Compound, Symmetry, experiment, Theory, Remark, Heat of formation [eV atom⁻¹]
Al2Ga2P2AsSb, Pmm2, -, DFT (r2SCAN), -, -0.5
MgTaIrZn, F-43m, -, SevenNet-0 (machine-learned potential), -, -0.3
Pd4AuCuSn2, Amm2, -, DFT (PBEsol), -, -0.4
HfNb3Ru2N6, P3m1, -, hybrid DFT (HSE06), -, -0.5
Ga4AlAs5, R3m, -, DFT (PBEsol), -, -0.3
Na3AgBr3I, Pm-3m, -, SG4, -, -1.2
Nb6RuIr, Pm-3, -, hybrid DFT (HSE06), doubtful: it includes the strain energy of another functional's geometry, -0.5
Pb2SnSTe2, P3m1, -, r2SCAN+rVV10, -, -0.5
MnCo2CuN, P4/mmm, -, r2SCAN+rVV10, -, -0.1
L12 PtCu3, -, formation enthalpy -0.112 eV per atom, DFT (LDA), -, -0.1
BaAu2Ge2, I4/mmm, -, DFT (PBEsol), -, -0.5
TaAgGa, P4/nmm, -, AM05, doubtful: it includes the strain energy of another functional's geometry, 0.0
CaSn2Bi, P4/mmm, -, DFT (r2SCAN), -, -0.4
Ba2AgAuSb2, P-6m2, -, r2SCAN+SOC, doubtful: it includes the strain energy of another functional's geometry, -1.0
Na2LiSbSe4, I-4, -, DFT (r2SCAN), -, -0.9
LaRuIrB2, I-4m2, -, hybrid DFT (HSE06), -, -0.7
CuSbSn, P4/nmm, -, PET-OMat-S (machine-learned potential), -, 0.1
RuIr3, I4/mmm, -, RPA@r2SCAN, -, 0.0
Mg7Ga, P-6m2, -, SCAN, -, 0.0
Cd4ZnSe5, I-4m2, -, optB88-vdW, -, -0.6
Cu4Al, C2/m, -, rev-vdW-DF2, doubtful: it includes the strain energy of another functional's geometry, -0.1
Ti4Cd3Hg, I4/mmm, -, DFT (r2SCAN), -, -0.1
Pb6SiO8, F-43m, -, DFT (PBEsol), -, -1.5
Li5PSe, P4/mmm, -, DFT (PBEsol), -, -0.9